formula	space group	case	method	remark	result	experimental value
Ti₃VS₄Te₄	P3m1	-	TPSS	-	density of states within about 0.4 eV of the Fermi level 0.572 states/eV per atom; spin polarisation near the Fermi level 8.60 %; largest spin moment on one atom 0.947 μB	-
Ti2Pt3	Cmcm	-	PBEsol	-	formation energy -0.94 eV/atom	-
Al₄Co₂RhRu	I4/mmm	-	HSE06	-	density of states within about 0.2 eV of the Fermi level 0.158 states/eV per atom; shear modulus (Hill average) 142.2 GPa; Young's modulus (Hill average) 348.3 GPa; elastic constant C11 397.2 GPa; elastic constant C12 114.8 GPa; elastic constant C13 117.6 GPa	-
Z-phase CrNbN	-	under biaxial strain of +1.6% in the (100) plane, other dimensions fixed	r2SCAN	-	mean distance to the nearest neighbour 2.099 Å; shortest distance from N to its first shell of neighbours 2.067 Å; longest distance from N to its first shell of neighbours 2.381 Å	-
MnRb₂I₆	Fm3̄m	in the K₂MnI₆ lattice	PBEsol+DMFT	-	largest lasting moment of a d shell in the paramagnet 3.768 μB; largest instantaneous moment of a d shell 3.934 μB	-
Pt₃NiSi₈	Pm3̄m	-1.2% isotropic strain within the (110) plane	PBEsol	-	volume 15.2 Å³/atom	-
Gd4BiSbO4	P4/mmm	-	r2SCAN	-	transverse speed of sound in a polycrystal 2.049 km/s; elastic Debye temperature 248.6 K	-
Ag2CuAsSe4	Aem2	-	LDA	doubtful: it includes the strain energy of another functional's geometry	energy relative to the I-4 order 42.32 meV/atom	-
sodium trichlorostannate	Cm	-	PBEsol	-	electron effective mass 0.76 m_e	-
GaAl₃Mn₃YO₁₂	R3̄	parallel spin configuration	PBEsol	-	theoretical band gap 1.93 eV	-
In₂AgF₇	R3̄m	-	AK13	-	theoretical smallest direct gap 2.195 eV	-
Al₅Zn₃Sr₂	P4̄m2	-	PBEsol	doubtful	density of states within about 0.2 eV of the Fermi level 0.346 states/eV per atom	-
AlCr₂Zr₂C₃	P6₃/mmc	-	r2SCAN	-	magnetic moment 0.49 μB/atom	-
V₃Se	I4̄2m	uniaxially strained by +4.5% along [001]	r2SCAN	-	volume 13.8 Å³/atom	-
Ru₂ScLaO₆	R3	-	r2SCAN	-	formation energy -2.31 eV/atom	-
SrLi₂O₂	P3̄m1	-	mBEEF	-	volume 12.0 Å³/atom	-
V₃ZrHf₂N₆	P6̄2m	-	LDA	-	volume 9.9 Å³/atom	-
PbMgS2	P3m1	on the lattice of PbCdS2	HSE06@PBE	-	theoretical smallest direct gap 2.587 eV	-
SnSi6CGe6	Cm	-	r2SCAN	-	density of states within about 0.4 eV of the Fermi level 0.066 states/eV per atom	-
Ir₃Ti₂Sc₂	R3̄m	uniaxially strained by +1.5% along [11̄00]	PBEsol	-	density of states within about 0.2 eV of the Fermi level 0.476 states/eV per atom; energy relative to the unstrained cell 1.996 meV/atom; uniaxial stress, positive in tension 2.666 GPa	-
Hf₂MgN	R3m	-	WC	doubtful: it includes the strain energy of another functional's geometry	energy relative to the R-3m structure 7.26 meV/atom	-
Ir₇Ni	I4/mmm	-	GFN1-xTB (tight binding)	-	bulk modulus 186 GPa	-
Mn₄P₃	C2/m	-	HISS	-	magnetic moment 1.64 μB/atom	-
PtMn₃	Pm3̄n	-	MS0	not the ground state	density of states within about 0.2 eV of the Fermi level 0.926 states/eV per atom; spin polarisation near the Fermi level 21.48 %; largest spin moment on one atom 1.790 μB	PtMn3 (phase not stated): ordered moment = 3 μB (for Mn, 77 K, atomically ordered)
Cd₂UP₂O₁₀	C2/m	-	HLE17	-	hole mass (harmonic mean over directions) 1.718 m_e	-
aluminium arsenate	C222₁	-	MS2	-	formation energy -2.13 eV/atom	AlAsO4 (P3121): formation enthalpy = -1431.1 kJ/mol, or -2.4721 eV/atom (298.15 K)
Al₄CdSb₄Se	R3m	uniaxially strained by -2.4% along [112̄0]	TASK	-	electron effective mass 0.21 m_e	-
BaSiOSe2	P212121	-	SevenNet-0 (machine-learned potential)	-	volume 26.6 Å³/atom	-
MoTa₂S₂Se₄	P3m1	-	r2SCAN	-	reflectance at 589 nm 33.62 %; refractive index at 589 nm 3.644; extinction coefficient at 589 nm 0.625; refractive index at 193 nm 2.093; extinction coefficient at 193 nm 2.353	-
MgCaRb₂Sb₂	P4̄m2	-	r2SCAN	-	formation energy -0.86 eV/atom	-
L10 FeNi	-	-	PET-OMat-S (machine-learned potential)	-	volume 11.2 Å³/atom	volume = 11.49 Å³/atom (diffraction)
iron monoboride	Cmcm	-	PBEsol	-	lattice constant a 2.837 Å; lattice constant b 7.396 Å; lattice constant c 2.954 Å; density 7.143 g/cm³; mean distance to the nearest neighbour 1.965 Å; shortest distance from B to its first shell of neighbours 1.819 Å	a = 2.951, b = 7.564, c = 2.953 Å (powder, X-ray diffraction, on the paper's own axes); FeB (Pnma): density = 6.71 g/cm³ (X-ray density)